Simulation summary

## Na3ScBr6 (P-31c)
HSE06 results
calculated band gap: 4.9 eV

## Sm2MoO6 (samarium oxymolybdate) (C2/c)
HSE06 results
remark: 4f levels left out
calculated band gap: 3.7 eV

## HfCu (P4/nmm)
rev-vdW-DF2 results
calculated band gap: 0.0 eV

## BaIn2O4 (P21/c)
r2SCAN results
calculated band gap: 1.9 eV
lab value: band gap = 2.8 eV (monoclinic, powder, diffuse reflectance)

## Ce2FeRu3 (R-3m)
r2SCAN results
calculated band gap: 0.0 eV

## NbSbO5 (C2/c)
DD-RSH-CAM with spin-orbit coupling results
calculated band gap: 5.0 eV

## Fe2Ga3Si (Fd-3m)
r2SCAN results
calculated band gap: 0.0 eV

## Ag2CdSnTe3S (Cm)
r2SCAN+rVV10 results
calculated band gap: 0.2 eV

## NaLiHfO3 (C2/c)
DD-r2SCANH with spin-orbit coupling results
calculated band gap: 7.6 eV

## SmNi2Sb2 (P4/nmm)
r2SCAN+rVV10 results
remark: 4f levels left out
calculated band gap: 0.0 eV

## CaLa2In3 (P4/mmm)
r2SCAN results
calculated band gap: 0.0 eV

## ZnBe2S3 (Fdd2)
HSE06 results
calculated band gap: 4.1 eV

## Bi5Nb3O15 (Pnc2)
HSE06+D3 results
calculated band gap: 2.7 eV

## Sc2SiS (R-3m)
HSE06 results
calculated band gap: 0.0 eV

## La4MgSi3O13 (P63)
HSE06 results
calculated band gap: 6.3 eV

## ScWO4 (Cmmm)
r2SCAN+U results
calculated band gap: 1.8 eV

## ferroelectric orthorhombic hafnia
G0W0 with spin-orbit coupling results
calculated band gap: 6.5 eV
lab value: HfO2 (monoclinic, P21/c): band gap = 5.8 eV

## Mg8In (C2/m)
r2SCAN results
calculated band gap: 0.0 eV

## LiCuAl2Te4 (I-4)
HSE06 results
calculated band gap: 2.6 eV

## Ba2HfS4 (I4/mmm)
G0W0 with spin-orbit coupling results
calculated band gap: 2.1 eV

## Cd4Te3Se (P-43m)
HSE06 results
calculated band gap: 1.4 eV

## Cd3MnTe4 (I-42m)
HSE06 results
calculated band gap: 1.9 eV

## BaMgZn2 (Pnma)
r2SCAN results
calculated band gap: 0.0 eV

## Gd(CN2)F (Cmcm)
HSE06 results
calculated band gap: 4.0 eV